{"formula": "CaHg2Se2S", "sg": "Cmc21", "xc": "ensemble Monte Carlo (on r2SCAN's valleys corrected by HSE06)", "percentage fall in electron velocity from its maximum on doubling the field [%]": 36, "peak electron drift velocity [10⁷ cm/s]": 1.12, "electric field to reach 90% of the maximum electron drift velocity [kV/cm]": 42, "MC-simulated electron mobility μ_n along the applied field [cm²/Vs]": 250, "threshold field E_th for peak electron velocity [kV/cm]": 55, "mean electron energy ⟨E⟩ (F = 100 kV/cm) [eV]": 0.564}
{"formula": "rhombohedral Rh3Se8", "sg": "R-3", "xc": "r²SCAN", "mean atomic volume [Å³/atom]": 19.8, "measured": "volume = 19.54 Å³/atom (diffraction)"}
{"formula": "Sc2Cu17", "sg": "P63/mmc", "xc": "r²SCAN", "mean atomic volume [Å³/atom]": 12.9}
{"formula": "monoclinic Cd2MgTe3", "sg": "Cc", "xc": "HSE06", "remark": "with a line 94% as strong at 50 cm⁻¹", "HSE06 Raman shift of the most intense line above 50 cm⁻¹ [1/cm]": 58}